[PBEsol] Li2AgCl3 (Immm), +0.8% biaxial strain in the (100) plane: volume per atom = 18 Å^3/atom
[PBE] Pt3Si3BC (Amm2): volume per atom = 18 Å^3/atom
[EAM (force field)] FeCoPtNi (Pmmm), +1.6% biaxial strain in the (001) plane: strain energy = 1.952 meV/atom, average of the two in-plane principal stresses (tension taken as positive) = 1.526 GPa
[HSE06@PBE] O3-NaRhO2 (R-3m), +3% biaxial strain in the (0001) plane, other dimensions held: calculated E_gap = 2.7 eV; vs experimental value: unstrained NaRhO2 (R-3m): band gap 1.8 eV (298 K, UV-vis diffuse reflectance)
[revPBE] ordered GeS0.5Te0.5 (No. 8), -0.75% biaxial strain in the (100) plane: calculated minimum direct band gap = 0.433 eV
[HSE03] LaCrTeO6 (No. 162): calculated E_gap = 0.0 eV
[PBE+U] Sr3TlMnO6 (No. 15): volume per atom = 15 Å^3/atom
[PET-MAD-S 1.6 (machine-learned potential)] Ba2TiMoO6 (No. 123): lowest ω_opt(Γ) (< 0 if imaginary) = 97.38 1/cm
[PET-MAD-S 1.6 (machine-learned potential)] LaYV2O8 (No. 119), +1.12% shear strain between [110] and [001]: strain energy = 0.214 meV/atom, shear stress σ_s = 0.434 GPa
[PBE] BaSnNb2O6 (P4/mmm), -3% biaxial strain in the (001) plane: calculated E_gap = 0.0 eV
[LDA] 2H-ZnS, +3% uniaxial strain along [1-100]: electron effective mass m* = 0.17 m_e; vs experimental value: unstrained ZnS (P63mc): electron mass 0.28 m_e (experimental value quoted from Madelung's 1992 compilation)
[PBEsol] NbTiSi4 (No. 12): DOS within ~0.4 eV of E_F = 0.397 states/eV per atom
[PBE] HfO2 (No. 137), +1.5% biaxial strain in the (001) plane: volume per atom = 11 Å^3/atom; vs experimental value: unstrained HfO2 (P21/c): volume 11.53 Å³/atom (diffraction)
[PET-OMAD-S+D3(BJ) (machine-learned potential)] CuAu-ordered In0.5Ga0.5Sb, -2% biaxial strain in the (001) plane: strain energy = 5.037 meV/atom, average of the two in-plane principal stresses (tension taken as positive) = -1.307 GPa
[PBEsol] TiPtIr2Si4 (No. 6), +3% uniaxial strain along [001]: unit cell dimension a = 5.418 Å, b-axis lattice constant = 3.485 Å, c = 6.295 Å, density = 10.34 g/cm³, avg. NN distance r_NN = 2.430 Å, shortest Ir–neighbor distance in the first coordination shell = 2.362 Å
[r2SCAN] SbGaS2Te (Imm2), at 4 GPa: unit cell dimension a = 6.886 Å, b-axis lattice constant = 8.899 Å, c = 8.692 Å, density = 4.779 g/cm³, avg. NN distance r_NN = 2.432 Å, shortest Sb–neighbor distance in the first coordination shell = 2.500 Å